Computed values

Within LAK, CsYbSe2 [P63/mmc] (remark: 4f levels left out) is found to have a calculated band-gap energy of 2.4 eV.

Within hybrid DFT (HSE06), Sr3As2 [R-3c] is found to have an electron effective mass of 0.20 m_e.

Within AM05, CuGaBr4 [I-4] is found to have a calculated lowest direct bandgap of 1.978 eV.

SnC [R3m] was studied in WC (remark: doubtful: it includes the strain energy of another functional's geometry), where its ΔH_f equals 0.8 eV/atom.

Within DFT-PBEsol, NiCo6Ag [P4/mmm] is found to have a C44 of 136.8 GPa, a Poisson's ratio from the Hill-averaged bulk and shear moduli of 0.302, a longitudinal sound speed in the polycrystalline material of 5.972 km/s, a transverse elastic wave velocity in the polycrystal of 3.178 km/s and a Debye temperature derived from elastic moduli of 472.5 K.

Experiment gives C2N2 (Pbca) a refractive index of 1.462 (film, at 670 nm, 100 K, two-laser interferometry). C2N2 [Pbca] (at 2 GPa) was studied in HSE06+BSE, where its electron–hole binding energy of the lowest direct excitonic state equals 2.941 eV, its excitation energy of the lowest-lying bright excitonic state equals 4.163 eV and its refractive index at 589 nm including excitonic effects equals 1.742.

BaPb3 [Pm-3m] was studied in DFT (LDA) (remark: doubtful), where its electronic DOS in a window of about ±0.2 eV centered on the Fermi energy equals 0.279 states/eV per atom and its average electron speed at the Fermi level equals 4.848 10⁵ m/s.

pyrochlore Bi2Ir2O7 (+1.6% uniaxial strain along [111], other dimensions held) was studied in DFT-PBEsol, where its electronic DOS in a window of about ±0.4 eV centered on the Fermi energy equals 0.348 states/eV per atom, its elastic strain energy equals 2.850 meV per atom and its uniaxial stress σ (positive in tension) equals 4.997 GPa.

SrPt4O8 [R-3m] was studied in CHGNet 0.3.0 (machine-learned potential), where its frequency of the lowest Γ-point optical mode (negative values denote imaginary frequencies) equals -69.92 cm-1.

Within DFT-PBEsol, In3N2Sb [P31m] is found to have an electronic DOS in a window of about ±0.4 eV centered on the Fermi energy of 0.222 states/eV per atom.

Within DFT-PBEsol, CuCoPtPd [Pmmm] is found to have an electronic DOS in a window of about ±0.2 eV centered on the Fermi energy of 1.347 states/eV per atom, a spin polarization ratio near the Fermi energy of -71.91 %, a maximum atom-resolved spin moment of 1.965 Bohr magnetons, a magnetocrystalline anisotropy energy E_MCA (positive favors an easy axis) of -0.731 meV per atom, a magnetocrystalline anisotropy constant K (K > 0 for an easy axis) of -8.982 MJ/m³ and an orbital moment m_orb of the most strongly magnetic element of 0.113 Bohr magnetons.

ordered Sr0.5Ca0.5Pd4Sn2 [I422] was studied in DFT (r2SCAN), where its V/N equals 20 Å^3/atom.

BaAg2IrF8 [P2/m] (+4.5% biaxial strain in the (100) plane) was studied in SevenNet-0 (machine-learned potential), where its V/N equals 17 Å^3/atom.

Within DFT (LDA), SrCrF6 [Fm-3m] is found to have an electronic DOS in a window of about ±0.2 eV centered on the Fermi energy of 0.970 states/eV per atom, a spin polarization ratio near the Fermi energy of 100 % and a maximum atom-resolved spin moment of 1.840 Bohr magnetons.

Within vdW-DF-cx, MgHg2SSe2 [P3m1] is found to have a calculated band-gap energy of 0.0 eV.

Within PET-OMat-S (machine-learned potential), ZrPtNi3Pd [Cm] (Cm order with 42% unlike pairs) is found to have a V/N of 14 Å^3/atom.

NbZrInC [P-3m1] was studied in PBEsol+DMFT, where its largest lasting magnetic moment of any d shell in the paramagnetic regime equals 0.000 Bohr magnetons, its largest instantaneous d-electron local moment equals 1.705 Bohr magnetons and its ratio of the quasiparticle effective mass to the band mass equals 1.044.

ordered Sb2S0.5Se2.5 [C2/m] (-2.4% biaxial strain in the (001) plane) was studied in DFT-PBEsol, where its calculated band-gap energy equals 0.0 eV.

Within HSE12s, LaCdGa2Al4 [P4/mmm] is found to have an electronic DOS in a window of about ±0.2 eV centered on the Fermi energy of 0.274 states/eV per atom.

Within DFT-PBEsol, Cu2HgSc2S5 [Cm] is found to have a V/N of 21 Å^3/atom.

Within DFT (r2SCAN), BaAu4Sn [F-43m] is found to have a ΔH_f of -0.4 eV/atom.

Within DFT-PBEsol, tetragonal perovskite SrZrO3 (remark: without LO-TO splitting) is found to have a highest Γ-point phonon frequency of 798 cm-1.

Within DFT (r2SCAN), CrMnRh4Al2 [P4/mmm] is found to have a longitudinal sound speed in the polycrystalline material of 6.246 km/s, a transverse elastic wave velocity in the polycrystal of 3.444 km/s and a Debye temperature derived from elastic moduli of 479.8 K.

Ir4Hg3Si [I4/mmm] was studied in PET-MAD-S 1.6 (machine-learned potential), where its ΔH_f equals 0.3 eV/atom.